Computed values

## ordered Si0.5Ge0.5 (C2/c, #15)
PBE0@PBE results
computed energy gap: 1.64 eV
experiment: Si0.5Ge0.5 (alloy, amorphous): optical gap = 1.43 eV (film, hydrogenated a-Si,Ge:H, about 50 at.% Ge, magnetron sputtered, Tauc plot)

## matlockite-type PbFBr
PBE+D3(BJ) results
computed energy gap: 2.60 eV

## tungstia (WO3) (P4/nmm, #129)
PET-OMat-S (machine-learned potential) results
atomic volume: 14.3 Å3/atom
experiment: volume = 13.83 Å³/atom (diffraction)

## PbHgSSe (Pmm2)
PET-OMat-S (machine-learned potential) results
atomic volume: 28.5 Å3/atom

## PbNiCl4 (C2/m), -1.5% biaxial strain in the (100) plane
rev-vdW-DF2 results
distance from Ni to its farthest first-shell neighbor: 2.439 Å
(100) out-of-plane strain: 1.763 %

## HfCo5NiGe6 (Cmm2)
SevenNet-l3i5 (machine-learned potential) results
min. optical phonon freq. at Γ (imag. as negative): -58.82 cm^-1

## Ag2SiO3 (Cmcm)
SevenNet-l3i5 (machine-learned potential) results
remark: without LO-TO splitting
maximum zone-center phonon frequency (no LO-TO splitting): 1052 cm^-1

## L12 AuCu3 (Pm-3m)
PBEsol results
electronic density of states near the Fermi level (within about 0.2 eV): 0.256 states/eV per atom
mean Fermi speed: 8.678 10⁵ m/s
arithmetic mean of the Voigt and Reuss shear moduli: 55.92 GPa
VRH-averaged elastic modulus E: 151.2 GPa
stiffness matrix element C11: 213.5 GPa
stiffness matrix element C12: 147.9 GPa
experiment: C11 = 187 GPa (L1_2, single crystal, 298 K), C12 = 138.3 GPa (fcc, single crystal, ordered); AuCu3 (fcc, Fm-3m): Young's modulus = 114.74 GPa (polycrystal)

## AgPtCu2Al8 (C222, #21)
MACE-MPA-0 (machine-learned potential) results
bulk elastic modulus: 114 GPa

## Co8Si3Ge (Pm)
MACE-MPA-0 (machine-learned potential) results
atomic volume: 10.9 Å3/atom

## PbSrTi2O6 (P4mm, #99), -1.5% strain applied along the [110] axis
PBEsol results
effective mass of electrons: 0.63 m_0

## FeMn2CGe (P4/mmm, #123), in the unit cell of FeMn2CSn
PBEsol results
electronic density of states near the Fermi level (within about 0.2 eV): 0.913 states/eV per atom
DOS spin polarization near EF: -5.11 %
largest on-site spin moment: 1.421 μ_B

## IrCo2Al6 (P4/mmm, #123), at p = 4 GPa
PBEsol results
electronic density of states near the Fermi level (within about 0.2 eV): 0.432 states/eV per atom

## Ti4InAlC2 (P-6m2, #187)
MACE-MPA-0 (machine-learned potential) results
arithmetic mean of the Voigt and Reuss shear moduli: 82.84 GPa
VRH-averaged elastic modulus E: 207.6 GPa
stiffness matrix element C11: 260.4 GPa
stiffness matrix element C12: 97.80 GPa
stiffness matrix element C13: 73.06 GPa
stiffness matrix element C33: 252.9 GPa

## Pd3NiSi4 (R3, #146)
MACE-MPA-0 (machine-learned potential) results
stiffness matrix element C44: 30.62 GPa

## Ti2TaAl3 (Pmmm), +3% biaxial strain in the (100) plane
PBE results
atomic volume: 17.2 Å3/atom

## MnFe2Co (R-3m), +2% uniaxial strain along [11-20]
PBE results
remark: doubtful
computed energy gap: 0.00 eV

## ReSSe (P63mc, #186), at p = 1 GPa
PBE+D3(BJ) results
computed energy gap: 0.00 eV
experiment: ReSSe (alloy, P-1) at ambient pressure: optical gap = 1.39 eV (exciton peak in optical absorption)

## Zn2SnGeO6 (R3, #146)
rigid-ion Morse (force field) results
bulk elastic modulus: 210 GPa

## Co7Cu3 (P3m1, #156)
PBE results
density ρ: 8.926 g/cm³
avg. NN distance rNN: 2.459 Å
lattice parameter a: 2.501 Å
unit-cell edge length c: 20.72 Å
mean bond length between the Cu site and its 12 nearest neighbours: 2.538 Å

## Li2TaPO6 (R3, #146)
r2SCAN results
computed lowest direct bandgap: 4.329 eV

## RbMg2AsSe (I-4m2)
PBE+D3(BJ) results
min. optical phonon freq. at Γ (imag. as negative): 34.43 cm^-1

## CsNiI3 (P63/mmc, #194)
r2SCAN results
remark: doubtful
mh* (harmonic average over directions): 1.906 m_0

## InGa2AlO6 (Cm), at 9 GPa
LDA results
effective mass of electrons: 0.24 m_0

## ordered Ge0.25Si0.75 (R3m, #160), at p = 4 GPa
LDA results
remark: without LO-TO splitting
maximum zone-center phonon frequency (no LO-TO splitting): 524 cm^-1
experiment: Ge0.25Si0.75 (diamond-type random alloy, Fd-3m): highest zone-centre phonon = 502 cm⁻¹ (film, 300 K, Raman scattering)

## rock-salt ScN (Fm-3m), +4.5% biaxial strain in the (001) plane, other dimensions held
SevenNet-0 (machine-learned potential) results
min. optical phonon freq. at Γ (imag. as negative): 141.1 cm^-1

## BCT-zinc monoxide
HSE06@PBE results
computed lowest direct bandgap: 2.565 eV
experiment: ZnO (P63mc): band gap = 3.4 eV (298 K)

## dipotassium tritelluride (K2Te3) (Pnma, #62), +1.5% (001) biaxial strain
PBEsol results
distance from K to its farthest first-shell neighbor: 3.874 Å
(001) out-of-plane strain: -1.406 %

## anatase titanium(IV) oxide (I41/amd, #141), -3% (100) biaxial strain
Buckingham (force field) results
remark: without LO-TO splitting
maximum zone-center phonon frequency (no LO-TO splitting): 980 cm^-1
experiment: unstrained TiO2 (anatase, I41/amd): highest zone-centre phonon = 639 cm⁻¹ (powder, Raman)

## CdHgSTe (Pmm2, #25), +2% (001) biaxial strain
Stillinger-Weber (force field) results
E(ε) − E(0): 4.449 meV atom⁻¹
average in-plane normal stress (+ tensile, − compressive): 1.224 GPa

## ordered K0.8Na0.2Cl (C2/m, #12), -2% (001) biaxial strain
PBE results
atomic volume: 29.4 Å3/atom

## CaTi4O8 (R-3m, #166)
vdW-DF results
remark: doubtful: it includes the strain energy of another functional's geometry
formation energy from the elements: -3.16 eV atom⁻¹